Computed values

η2-CuAl (C2/m) by rev-vdW-DF2 => volume 14 Å³ per atom [measured: volume 14.03 Å³/atom (diffraction)]
gas-phase reaction CrI3 → CrI2 + I by ωB97M-V//PBE0-D3(BJ) => bond dissociation enthalpy at 298 K 121.7 kJ/mol, Gibbs energy of reaction at 298 K and 1 bar 83 kJ/mol, Gibbs energy of reaction at 500 K and 1 bar 54 kJ/mol, Gibbs energy of reaction at 700 K and 1 bar 26 kJ/mol
amorphous InGaZnO4 of low density (5.24 g/cm³), O atom (bonded to 2 In and 1 Ga; 2.93 Å from the defect) at an O vacancy holding one H (charge -1; as H on metal; the missing O was bonded to 2 Ga and 1 Zn; nearest metals Ga at 1.4 Å, Ga at 1.4 Å, Zn at 1.9 Å, Ga at 3.8 Å and In at 3.8 Å) by r²SCAN (remark: such values missed their lab check; a learned potential made the glass; metals trap two of the electrons, and in HSE06 such forms are almost never as stable as charge +1) => quadrupole coupling C_Q of ¹⁷O 4.90 MHz, field-gradient asymmetry η 0.58
MoCp(CO) adsorbed on Mo(110) by rev-vdW-DF2 (remark: close to its periodic image, so may depend on the cell's size) => net Bader charge on the adsorbate -2.00 e, work function change on adsorption (one adsorbate per 1.12 nm²) -0.71 eV, highest harmonic wavenumber of the adsorbate 3095 cm-1
neutral Mn atom interacting with a neutral Hg atom in vacuum, lowest-energy state found, classical scattering from the repulsive branch, Hg incident on Mn at rest, as a function of laboratory energy by scalar-relativistic r²SCAN (remark: not checked against measurements) => nuclear stopping cross section (at 465 eV) 732 eV Å², nuclear stopping cross section (at 1395 eV) 1350 eV Å², nuclear stopping cross section (at 4651 eV) 2530 eV Å², nuclear stopping cross section (at 13954 eV) 4190 eV Å²
aqueous [NbO(C2H3O2)(OH)2(H2O)], distorted octahedral, singlet, ligand bound by 2 carboxyl O; ligand, in any protonation state: acetate by ωB97M-V/SMD//B3LYP-D4 with no outer waters => HOMO energy -11.207 eV, LUMO energy (may be a diffuse state) 0.714 eV, continuum solvation energy -95.2 kJ/mol, dipole moment 5.18 D
amorphous In-Ga-Zn oxide (In:Ga:Zn = 1:3:6), Zn atom (bonded to 4 O at 1.95 to 2.05 Å), defect-free, quenched sample 2 by r²SCAN with semicore states (remark: such values missed their lab check; a learned potential made the glass; the sign means little, as η is near 1) => quadrupole coupling C_Q of ⁶⁷Zn -7.4 MHz
gas-phase reaction Hf(NEtMe)4 → HfH(NEtMe)3 + MeN=CHMe by ωB97M(2)//PBE0-D3(BJ) (remark: not checked against measurements) => reaction enthalpy at 298 K 169.1 kJ/mol